At the PET-OMat-S+D3(BJ) (machine-learned potential) level, orthorhombic In3GaSbAs3 [Pmm2, no. 25] (under biaxial strain of +2% in the (001) plane) shows a V/N of 29.1 Å³/atom.
When Au2P3 (C2/m) is measured, the volume is 18.77 Å³/atom (diffraction). According to DFT-r2SCAN, monoclinic Au2P3 [C2/m, no. 12] has a V/N of 19.2 Å³/atom.
According to PET-OMAD-S (machine-learned potential), PtPdIn2 [C2/m] has a V/N of 17.8 Å³/atom.
At the DFT-PBE level, Sc2Co5B4 [Pbam] shows a V/N of 9.9 Å³/atom.
According to PBE+D3(BJ), trigonal MgB2Br8 [P-3m1, no. 164] (at a pressure of 2 GPa) has a V/N of 24.7 Å³/atom.
At the PET-MAD-S 1.6 (machine-learned potential) level, rhombohedral ordered Ga0.6Al0.4P [R3m, no. 160] shows a V/N of 20.4 Å³/atom.
According to DFT-PBEsol, orthorhombic MnFePtNi [Pmmm, no. 47] (under biaxial strain of +1% in the (100) plane) (remark: not the ground state) has a V/N of 12.2 Å³/atom.
At the PET-OMat-S (machine-learned potential) level, Sn3Ge4Si3 [R3m] shows a V/N of 26.4 Å³/atom.
Measurements on MoP (P-6m2) find a volume of 14.35 Å³/atom (diffraction). At the DFT-PBEsol level, hexagonal MoP [P63/mmc, no. 194] shows a V/N of 14.1 Å³/atom.
At the DFT-PBE level, Mg2CdZn3O6 [P3m1] shows a V/N of 10.5 Å³/atom.
According to DFT-PBEsol, trigonal ordered Cd0.5Hg0.5Se [P3m1, no. 156] has a V/N of 28.7 Å³/atom.
At the MACE-MPA-0 (machine-learned potential) level, MgCd3O4 [Cm] (at 5 GPa) shows a V/N of 15.0 Å³/atom.
At the DFT-PBEsol level, hexagonal WS3 [P6/mmm, no. 191] shows a V/N of 27.3 Å³/atom.
According to PET-OMAD-S (machine-learned potential), trigonal Ni2Si3 [P-3m1, no. 164] has a V/N of 12.4 Å³/atom.
According to PET-OMat-S+D3(BJ) (machine-learned potential), Y2Al3BN6 [Cm] (at 1.5 GPa) has a V/N of 11.9 Å³/atom.
According to DFT-r2SCAN, monoclinic ordered Sn0.25Si0.75O2 [P2/m, no. 10] (-0.75% uniaxial deformation along [001]) has a V/N of 8.8 Å³/atom.
According to DFT (LDA), Zn3InAlO6 [R3m] has a V/N of 11.1 Å³/atom.
According to DFT (LDA), trigonal ZrPI [P3m1, no. 156] has a V/N of 25.4 Å³/atom.
At the DFT-PBE level, HfTiN [Cmmm] (+1.2% uniaxial strain along [001]) shows a V/N of 14.1 Å³/atom.
According to AM05, cubic ordered Mg0.5Zn0.5Se [Fd-3m, no. 227] has a V/N of 19.4 Å³/atom.
According to DFT-PBE, RuAl2Co [Fm-3m] has a V/N of 12.6 Å³/atom.
At the GFN1-xTB (tight binding) level, In4Ga3AlN8 [P-4] shows a V/N of 14.8 Å³/atom.
According to BLYP, hexagonal AgBSi [P63/mmc, no. 194] (remark: doubtful: it relaxed to a cell whose proportions differ from the given one's by over 8%) has a V/N of 15.8 Å³/atom.
At the PBE+U level, monoclinic LiTi2VF11 [C2/m, no. 12] shows a V/N of 12.7 Å³/atom.
At the DFT-PBE level, orthorhombic ordered Hf0.25Zr0.75O2 [Amm2, no. 38] (under biaxial strain of +0.75% in the (001) plane) shows a V/N of 11.6 Å³/atom.
At the SevenNet-0 (machine-learned potential) level, tetragonal InGa2PBi2 [I-4m2, no. 119] (remark: doubtful: it relaxed to a cell whose proportions differ from the given one's by over 8%) shows a V/N of 30.2 Å³/atom.
At the DFT-PBE level, PbBi [P-6m2] shows a V/N of 31.9 Å³/atom.
In the lab, Ir (Fm-3m) at ambient pressure shows a volume of 14.15 Å³/atom (diffraction). According to MACE-MPA-0 (machine-learned potential), fcc Ir (at a pressure of 4 GPa) has a V/N of 14.2 Å³/atom.
According to DFT-PBEsol, monoclinic BaPbN2C2S2Cl2 [Pm, no. 6] has a V/N of 21.4 Å³/atom.
At the PET-OMat-S (machine-learned potential) level, orthorhombic CoPd [Imma, no. 74] shows a V/N of 13.3 Å³/atom.
At the SevenNet-l3i5 (machine-learned potential) level, tetragonal ordered Ge0.5Si0.5S2 [I-4, no. 82] (under biaxial strain of +1% in the (001) plane) shows a V/N of 24.6 Å³/atom.
According to DFT-PBEsol, monoclinic Ta2Nb5C7 [C2/m, no. 12] has a V/N of 11.0 Å³/atom.